Computed values

With r2SCAN meta-GGA, we obtain for AlNaSi [P4/nmm, tetragonal] (+1% biaxial strain in the (110) plane) a calculated band gap of 0.00 eV. When unstrained AlNaSi (P4/nmm) is measured, the band gap is 0 eV (a metal, no gap).
With GGA-PBE, we obtain for ordered TiSe0.5S0.5 [P-6m2, hexagonal] a formation enthalpy of -1.28 eV per atom.
Calculations on C2HfSi [P3m1, trigonal] with GLLB-SC yield a calculated band gap of 1.61 eV.
With DFT-LDA, we obtain for Ag3P [Pmm2] (remark: doubtful: it includes the strain energy of another functional's geometry) a formation enthalpy of 0.23 eV per atom.